Computed values

Calculations on Au1 Na1 Te1 (Cmcm) with HSE06 yield a formation energy of -0.61 eV/atom.
Calculations on Pr2Pt8B (P-6m2) with r²SCAN+rVV10 yield a formation energy of -0.82 eV/atom.
Calculations on B2 Ir3 Re1 (I4/mmm) with r²SCAN yield a formation energy of 0.44 eV/atom.
With r²SCAN, we obtain for ZnScAlO4 (R3m) a formation energy of -2.99 eV/atom.
Measurements on MnO2 (amorphous) find a formation enthalpy of -502.5 kJ/mol, or -1.736 eV/atom. With r²SCAN, we obtain for gamma-manganese dioxide (C2/m) a formation energy of -2.00 eV/atom.
In experiments on PbMoO4 (I41/a), the formation enthalpy is -1051.9 kJ/mol, or -1.817 eV/atom (wulfenite, 298.15 K). With r²SCAN, we obtain for wulfenite (lead molybdate) a formation energy of -1.97 eV/atom.
With r²SCAN, we obtain for O8 Si1 Sn6 (F-43m) a formation energy of -1.68 eV/atom.
With r²SCAN, we obtain for Hf2 N2 Se1 (Immm) a formation energy of -1.86 eV/atom.
With r²SCAN, we obtain for Al1 O6 Sb1 Sr2 (P-3m1) a formation energy of -2.75 eV/atom.
As measured, SbI3 (R-3) has a formation enthalpy of -100.4 kJ/mol, or -0.2601 eV/atom (298 K). Calculations on rhombohedral antimony triiodide (R-3) with r²SCAN+D3 yield a formation energy of -0.37 eV/atom.
Calculations on Cs2 F6 Ir1 Na1 (Fm-3m) with r²SCAN+rVV10 yield a formation energy of -2.58 eV/atom.
With r²SCAN, we obtain for Au2 Ca2 O8 Sr3 (Fmmm) a formation energy of -2.21 eV/atom.
With r²SCAN+rVV10, we obtain for Ag1 Ga1 Ge1 Se4 (I-4) a formation energy of -0.44 eV/atom.
With r²SCAN, we obtain for C1 Ti6 (R-3m) a formation energy of -0.28 eV/atom.
With r²SCAN, we obtain for defect chalcopyrite zinc gallium selenide a formation energy of -0.77 eV/atom.
With r²SCAN+rVV10, we obtain for CaHfS3 (Cmcm) a formation energy of -2.06 eV/atom.
With r²SCAN+rVV10, we obtain for CuSnCl3 (R3c) a formation energy of -0.92 eV/atom.
Calculations on Au2 Cd9 Ti2 (I4/mmm) with r²SCAN+rVV10 yield a formation energy of -0.13 eV/atom.
With r²SCAN+rVV10, we obtain for NaNbN2 (I-42d) a formation energy of -0.99 eV/atom.
With r²SCAN+rVV10, we obtain for Na2Li2SeS (P-6m2) a formation energy of -1.32 eV/atom.
Experimentally, AuIn (phase not stated) has a formation enthalpy of -10.8 kcal/mol (298.15 K). Calculations on AuIn (P63/mmc) with r²SCAN yield a formation energy of -0.28 eV/atom.
Calculations on Li1 S2 Sn1 (R-3m) with r²SCAN+rVV10 yield a formation energy of -0.84 eV/atom.
Calculations on Be2 F8 Hf1 (I-4) with r²SCAN yield a formation energy of -3.69 eV/atom.
Calculations on Cs1 Li1 Pb1 S2 (I-4m2) with r²SCAN yield a formation energy of -1.00 eV/atom.